- NbNiCo4 (F-43m): TM average DOS within approximately ±0.2 eV of the Fermi level 1.471 states/eV per atom, spin polarization ratio near the Fermi energy -66.67 %, largest single-site spin moment (m_max) 1.346 μB
- Ba2Sr2Ag (P4/mmm): rMS-RPBEl average DOS within approximately ±0.2 eV of the Fermi level 1.013 states/eV per atom
- Mg2Y (P6/mmm): HISS average DOS within approximately ±0.2 eV of the Fermi level 0.776 states/eV per atom, mean Fermi velocity ⟨vF⟩ 5.178 10⁵ m/s, G_Hill 29.82 GPa, Hill-averaged Young's modulus 71.95 GPa, elastic stiffness c11 94.47 GPa, elastic stiffness c12 15.42 GPa
- CuAg2Al (I4/mmm): r2SCAN average DOS within approximately ±0.2 eV of the Fermi level 0.270 states/eV per atom
- Ir2C (Pnnm): LDA average DOS within approximately ±0.2 eV of the Fermi level 0.498 states/eV per atom
- Al5Ni (P4/mmm): r2SCAN average DOS within approximately ±0.2 eV of the Fermi level 0.355 states/eV per atom
- Ta3Au (Cmmm): PBEsol average DOS within approximately ±0.2 eV of the Fermi level 0.796 states/eV per atom, mean Fermi velocity ⟨vF⟩ 4.032 10⁵ m/s, G_Hill 64.67 GPa, Hill-averaged Young's modulus 176.0 GPa, isotropic Poisson ratio (VRH) 0.361, isotropic aggregate VP 4.098 km/s
- Y2HfN3 (I4/mmm): rev-vdW-DF2 average DOS within approximately ±0.2 eV of the Fermi level 0.183 states/eV per atom
- Pt3Cu (P4/mmm): rev-vdW-DF2 average DOS within approximately ±0.2 eV of the Fermi level 1.421 states/eV per atom, mean Fermi velocity ⟨vF⟩ 3.325 10⁵ m/s
- body-centered tetragonal indium: PBEsol+D3(BJ) average DOS within approximately ±0.2 eV of the Fermi level 0.419 states/eV per atom, mean Fermi velocity ⟨vF⟩ 15.74 10⁵ m/s, isotropically averaged Drude plasma energy 11.03 eV, ħω_p,ab 10.85 eV, intraband plasma frequency ωp (E ∥ c) 11.38 eV, direction-averaged ρλ 6.720 10⁻¹⁶ Ω m² [measured: plasma energy 10.9 eV (unrestricted Drude plus two-Lorentz fit)]
- alpha-iron disilicide, uniaxial strain ∥ [001]: +2%, transverse dimensions constant: HSEsol average DOS within approximately ±0.2 eV of the Fermi level 0.300 states/eV per atom, mean Fermi velocity ⟨vF⟩ 3.064 10⁵ m/s, strain energy 7.534 meV per atom, axial stress under uniaxial loading (tensile positive) 10.21 GPa
- Y2PdAg (P4/mmm): rev-vdW-DF2 average DOS within approximately ±0.2 eV of the Fermi level 0.777 states/eV per atom, mean Fermi velocity ⟨vF⟩ 5.169 10⁵ m/s
- ScPtCd (I4mm): TM average DOS within approximately ±0.2 eV of the Fermi level 0.310 states/eV per atom, mean Fermi velocity ⟨vF⟩ 5.485 10⁵ m/s
- HfTa2CN2 (Immm): PBEsol average DOS within approximately ±0.2 eV of the Fermi level 0.342 states/eV per atom, G_Hill 161.9 GPa, Hill-averaged Young's modulus 413.3 GPa, isotropically averaged Drude plasma energy 7.135 eV, direction-averaged ρλ 8.057 10⁻¹⁶ Ω m², isotropic Poisson ratio (VRH) 0.277
- MgYRh4 (F-43m): HSE12+SOC average DOS within approximately ±0.2 eV of the Fermi level 0.571 states/eV per atom
- Cu2Sb-type manganese aluminum germanide (P4/nmm), +2% uniaxial deformation along [001]: PBEsol+SOC average DOS within approximately ±0.2 eV of the Fermi level 0.410 states/eV per atom, largest single-site spin moment (m_max) 2.197 μB, largest orbital moment magnitude on any atom 0.023 μB [measured: unstrained MnAlGe (P4/nmm): ordered moment 1.4 μB (powder, for Mn, neutron diffraction)]